First-principles data

BaMgAsH in P3m1 by PBEsol -> average ε_∞ 8.689, static refractive index n(0) averaged over directions 2.948
Cd7STe6 in R-3m by PBEsol -> V/N 25.9 Å³/atom
Sn3NO4F3 in R3 by SevenNet-0 (machine-learned potential) -> compression modulus 13 GPa
Si3GeO8 in Cc by rigid-ion Morse (force field) -> mixing enthalpy with respect to C2/c SiO2 and C2/c GeO2 7.569 meV atom⁻¹
Al4TiGeO10 in Amm2 by MACE-MPA-0 (machine-learned potential) -> V/N 10.3 Å³/atom
Ru4Al3Ge in Im-3m by LDA -> V/N 12.9 Å³/atom
CrB-type vanadium monoboride by optB88-vdW -> D(E) averaged from about 0.2 eV below to about 0.2 eV above E_F 0.316 states/eV per atom, avg. Fermi velocity v_F 3.888 10⁵ m/s
TaVSi2SbP in P4mm by HSE06 -> calculated band gap 0.00 eV
HgZn4Se2Te3 in R3m, uniaxial strain ε = +1.2% along [11-20] by Hartree-Fock -> V/N 30.6 Å³/atom
Y5N4 in R-3m by r2SCAN+D3(BJ) -> lowest Γ-point phonon frequency excluding acoustic modes (imaginary reported as negative) 65.11 1/cm
CsZn4P3 in P4/mmm, uniaxial strain ε = +1.2% along [001] by PBEsol -> V/N 20.8 Å³/atom [experiment: unstrained CsZn4P3 (P4/mmm): volume 21.56 Å³/atom (200 K, diffraction)]
Pd2AgZn in P4/mmm by AM05 -> V/N 14.6 Å³/atom
Ba3SrCl4Br4 in I4mm by HSE06 (remark: doubtful: it includes the strain energy of another functional's geometry) -> mixing enthalpy with respect to P4/nmm SrClBr and P4/nmm BaClBr 4.212 meV atom⁻¹
TaTiRu10 in Imm2 by SevenNet-l3i5 (machine-learned potential) -> isotropic shear modulus μ (Hill approximation) 47.05 GPa, E_Hill 133.8 GPa, maximum phonon frequency at Γ (simulation cell) 234.8 1/cm, mixing enthalpy with respect to P-62m TaRu5 and P-62m TiRu5 9.499 meV atom⁻¹, Poisson's ratio (Hill) 0.422, polycrystalline longitudinal sound velocity 5.408 km/s
Ba2CuS3 in Immm by LDA+U -> calculated band gap 0.00 eV
FeNi2Te4 in C2/m by PBEsol -> V/N 19.2 Å³/atom
tau-MnAl in P4/mmm, +0.5% uniaxial strain along [100] by HISS -> net spin moment 2.05 μB per atom
MgNbI4 in R-3m by rVV10 -> ΔH_f -0.90 eV atom⁻¹
Ca2NiPt3 in R-3m by HSE06 -> ΔH_f -0.83 eV atom⁻¹
TaTiGe in Fmmm by r2SCAN+SOC -> V/N 16.4 Å³/atom
GaAl2N3 in P3m1, uniaxial strain ε = -1% along [0001] by r2SCAN -> energy difference ΔE with respect to the unstrained lattice 1.476 meV atom⁻¹, uniaxial stress σ (positive in tension) -4.276 GPa
ZrPd2Zn in P63/mmc by PET-OMAD-S (machine-learned potential) -> isotropic shear modulus μ (Hill approximation) 41.89 GPa, E_Hill 114.5 GPa, elastic stiffness constant C11 206.7 GPa, elastic stiffness constant C12 120.0 GPa, elastic stiffness constant C13 98.78 GPa, elastic stiffness constant C33 240.6 GPa
alpha-cobalt in P63/mmc by PBEsol+SOC -> net spin moment 1.58 μB per atom [experiment: saturation moment per atom 1.72 μB (extrapolated to 0 K)]
Ca2HgP2 in I4/mmm, at the lattice parameters of Sr2HgP2 by PBEsol -> calculated band gap 0.39 eV